Calculated properties

* MnFePtNi [Pmmm], +1.5% biaxial strain in the (001) plane: DFT (PBEsol) net magnetic moment 0.0 μB/atom
* Mo3InO9 [P6mm], +3.6% uniaxial strain along [0001], other dimensions held: vdW-DF-cx net magnetic moment 0.0 μB/atom
* Ce2CuRuSi2 [P-4m2], +0.75% biaxial strain in the (001) plane: DFT (PBEsol) net magnetic moment 0.2 μB/atom
* C$_4$CrSiTi$_2$ [P3m1], same cell size and shape as WTi$_2$SiC$_4$: HSE06 hybrid DFT net magnetic moment 0.2 μB/atom
* Mn$_4$ScTi [F$\bar{4}$3m], tetrahedral spin order: BLYP net magnetic moment 0.0 μB/atom
* OV [P$\bar{6}$2m]: DFT-LDA net magnetic moment 0.0 μB/atom
* Br$_6$CrNa$_3$ [P$\bar{3}$1c]: DFT-LDA net magnetic moment 0.3 μB/atom
* Mn6SiGeC2 [I-42m], +2% biaxial strain in the (001) plane: DFT (PBEsol) (remark: doubtful) net magnetic moment 0.2 μB/atom
* Cl$_6$Cu$_2$Mo [R$\bar{3}$], biaxial ε$_∥$ = -0.75%, (0001) plane: r2SCAN+D3(BJ) net magnetic moment 0.2 μB/atom
* FeRh$_4$Si$_2$ [R$\bar{3}$m]: PBEsol+SOC net magnetic moment 0.6 μB/atom
* Cl$_6$CoNi [R$\bar{3}$m]: BEEF-vdW net magnetic moment 0.1 μB/atom
* AlCrHfRu [F$\bar{4}$3m], parallel spin configuration: DFT (PBEsol) net magnetic moment 0.7 μB/atom
* AlCuRu [Imma]: DFT (PBEsol) net magnetic moment 0.2 μB/atom
* Co$_2$Rh$_3$Ru$_3$ [Pmm2]: SCAN+rVV10 net magnetic moment 0.6 μB/atom
* Mn$_2$Zn$_3$Zr [P4/mmm]: DFT-LDA (remark: not the ground state) net magnetic moment 1.0 μB/atom
* B$_4$CrV [Pmma]: AM05 net magnetic moment 0.2 μB/atom
* Al$_8$Fe$_4$Hf [I4/mmm], under 7.5 GPa: DFT (PBEsol) net magnetic moment 0.3 μB/atom
* Ce$_2$O$_2$Te [I4/mmm]: r2SCAN meta-GGA net magnetic moment 0.4 μB/atom
* MnNa$_3$O$_4$ [I$\bar{4}$2m]: HSE06 hybrid DFT net magnetic moment 0.2 μB/atom
* C$_3$CrTaZr [Imm2]: mBEEF net magnetic moment 0.4 μB/atom
* In$_3$Pu [P4/mmm], biaxial ε$_∥$ = +2.4%, (001) plane: HSE06 hybrid DFT (remark: not the ground state) net magnetic moment 0.0 μB/atom
* F$_2$OPu$_2$S [P$\bar{4}$m2]: r2SCAN meta-GGA net magnetic moment 1.7 μB/atom
* Mn$_2$S$_8$TiV [P$\bar{1}$]: HSE06 hybrid DFT net magnetic moment 0.6 μB/atom
* IrCoZn2 [P4/mmm]: r2SCAN meta-GGA net magnetic moment 0.4 μB/atom
* BCCr$_2$Ta [Pmc2$_1$], same cell size and shape as TaMo$_2$BC: DFT-LDA net magnetic moment 0.0 μB/atom
* Ge$_2$MnNiSr [I$\bar{4}$m2], same cell size and shape as SrPdMnGe$_2$: SCAN net magnetic moment 0.7 μB/atom
* Ni$_7$Pd$_2$ [P$\bar{6}$2m]: MGGAC net magnetic moment 0.7 μB/atom
* CoPd5 [Cmmm]: BLYP net magnetic moment 0.6 μB/atom
* Cu$_4$MnS$_5$ [I$\bar{4}$]: r2SCAN meta-GGA (remark: doubtful: the smearing may have much effect on the result) net magnetic moment 0.1 μB/atom
* UCoGa [P-62m], +1.6% biaxial strain in the (0001) plane: TM net magnetic moment 0.5 μB/atom; vs expt.: unstrained UCoGa (P-62m): saturation moment per atom 0.2167 μB (spontaneous magnetization)
* MnFe2Co4Pd2 [P3m1]: HSE06 hybrid DFT net magnetic moment 2.0 μB/atom
* Cu$_{14}$MnSn [P4/mmm]: r2SCAN meta-GGA net magnetic moment 0.3 μB/atom